Calculated properties

At the DFT-PBEsol level, a free-standing 2D crystal of W4Te5Se3 shows an average nearest-neighbor distance ⟨d_NN⟩ of 2.604 Å, a height difference Δz between the highest and lowest atoms of 3.764 Å, a lattice constant a of 6.817 Å, a b-axis lattice constant of 11.78 Å, an avg. distance from Te to its 3 NNs of 2.712 Å and an avg. distance from Se to its 3 NNs of 2.531 Å.

According to rev-vdW-DF2, a (100) slab of IrPtSi2 in #31 (5.3 Å film) has a surface energy γ of 2.19 J/m².

According to HSE06@PBE, a (001) slab of HfO2 in #61 (5.0 Å film) has a theoretical bandgap of 5.00 eV. As measured, bulk HfO2 (phase not stated) has a band gap of 5.9 eV.

At the PBE+D3(BJ) level, a sheet of BiSbSe3 in R3m (2 layers) shows an energy of cleavage of 0.41 J/m².

According to RPBE, PbSiS3 in #161 (remark: doubtful: it includes the strain energy of another functional's geometry) has a formation energy of -0.43 eV atom⁻¹.

According to DFT-PBEsol, the (11-20) surface of Ga3As2Sb in P3m1 (4.1 Å film) has a VBM depth below vacuum of 5.09 eV.

According to r²SCAN+rVV10, C on the N site (site 5 of 6) in InAlN2 in #156 (16.7% C) (remark: doubtful) has a total magnetization of the cell of 0.235 μ_B and a highest spin moment of any atom of 0.120 μ_B.

At the PBE+D3 level, Cd substituting for Ga in InGaAl2Sb4 in Amm2 (1 in 4) (remark: doubtful: it includes the strain energy of another functional's geometry) shows a substitutional energy of 0.44 eV.

At the DFT-PBEsol level, a (001) slab of Ti2NbN3 in #139 (6.5 Å film) shows an average DOS within approximately ±0.2 eV of the Fermi level of 0.333 states/eV per atom.

At the DFT-PBEsol level, a (010) slab of Ge2BiSbTe5 in #8 (6.1 Å film) shows a surface energy γ of 0.17 J/m².

According to PW91, InAlO3 in #161 has an average volume per atom of 10.5 Å³/atom.

According to DFT-r2SCAN, a neutral Sn interstitial in SnGe in F-43m (32-atom cell) has an average DOS within approximately ±0.4 eV of the Fermi level of 0.231 states/eV per atom.

According to DFT-PBE, BaCaZrHfO6 in F-43m has a theoretical bandgap of 3.52 eV.

At the EAM (force field) level, TiCuAl4 in #129 (remark: doubtful: it relaxed to a cell whose proportions differ from the given one's by over 8%) shows a softest optical mode frequency at q = 0 (negative if unstable) of 40.44 1/cm.

At the DFT-PBEsol level, NbTi3Si3Ge in #6 shows an average DOS within approximately ±0.4 eV of the Fermi level of 0.586 states/eV per atom.

According to PET-MAD-S 1.6 (machine-learned potential), Ti2TaMoSi4 in Pmm2 has an average volume per atom of 14.8 Å³/atom.

At the AM05 level, a (010) slab of HfTiN in #65 (11.2 Å film) (remark: doubtful: it includes the strain energy of another functional's geometry) shows a surface energy γ of 2.97 J/m².

According to PET-MAD-S 1.6 (machine-learned potential), a (001) slab of TaGe2 in #70 (8.9 Å film) has a surface energy γ of 1.65 J/m².

At the rev-vdW-DF2 level, Ge4SSeTe2 in #6 shows an average volume per atom of 25.5 Å³/atom.

According to PET-OMat-S (machine-learned potential), ScVSi4 in #22 has a shear modulus (VRH average) of 87.00 GPa, a polycrystalline Young's modulus (Hill) of 210.5 GPa, a polycrystalline Poisson's ratio ν (Hill average) of 0.210, a polycrystalline longitudinal elastic wave velocity v_l of 7.733 km/s, an isotropic aggregate V_S of 4.686 km/s and a Debye temperature Θ_D from the average sound velocity of 631.6 K.

According to DFT (LDA), Rb substituting for K in K2PtH4 in I4/mmm (1 in 8) has a theoretical widest DOS gap near the Fermi level E_F of 2.453 eV and a theoretical energy gap between occupied and unoccupied states of 2.453 eV.

According to SCAN, neutral interstitial Cu in Si7C in #215 (32-atom cell, Si-rich) (remark: doubtful: it includes the strain energy of another functional's geometry) has a ΔE_f of 0.90 eV.

At the MACE-MPA-0+D3(BJ) (machine-learned potential) level, MgZn2O3 in #40 shows a mixing energy relative to MgO and ZnO in the Pm-3n structure of -3.623 meV per atom.

At the DFT-r2SCAN level, Rb substituting for K (4-fold site) in K3TaO8 in I-42m (1 in 6) shows a lattice constant a of 6.866 Å, a c-axis length of 7.781 Å, an average nearest-neighbor distance at the 4-coordinate dopant site of 2.769 Å and a relative change in mean atomic volume of 1.794 %.

At the DFT-PBE level, a free-standing 2D crystal of 3R-WS2 (2 layers) shows a theoretical bandgap of 1.40 eV. As measured, WS2 (R3m) has an optical gap of 2.0 eV (nanostructure, 1 layer, 295 K, photoluminescence).

At the MACE-MPA-0 (machine-learned potential) level, CdHfO3 in #8 shows an average volume per atom of 12.9 Å³/atom.

At the PET-MAD-S 1.6 (machine-learned potential) level, a (101) slab of PtCuAl4 in #123 (13.4 Å film) shows a surface energy γ of 1.22 J/m².

According to DFT-PBE, chalcopyrite CuInS2 in #122 has a lattice constant a of 5.580 Å, a c-axis length of 11.24 Å, a mass per unit volume of 4.603 g/cc, an average nearest-neighbor distance ⟨d_NN⟩ of 2.380 Å and a minimum atomic pair distance r_min of 2.335 Å. In the lab, it shows a = 5.523 Å (chalcopyrite) and a density of 4.75 g/cm³ (chalcopyrite).

According to DFT-PBEsol, a (110) slab of β-HgS (6.2 Å film) has an average nearest-neighbor distance ⟨d_NN⟩ of 2.490 Å, a height difference between the highest and lowest nuclei in the film of 4.458 Å and a minimum atomic pair distance r_min of 2.463 Å.

According to DFT (LDA), W substituting for Ta (next to 3 Ag, 3 Cu and 6 Ta) in Ta2AgCu3 in P3m1 (25% W) has an average DOS within approximately ±0.4 eV of the Fermi level of 0.572 states/eV per atom.

At the vdW-DF-cx level, a (11-20) slab of CdHgS2 in #156 (6.2 Å film) shows an EA of 4.36 eV.

According to PET-OMat-S+D3(BJ) (machine-learned potential), neutral antisite Se on the S sublattice (site 2 of 4) in Mo3S4SeTe in #8 (27-atom cell, from the pure elements) has a ΔE_f of 0.49 eV.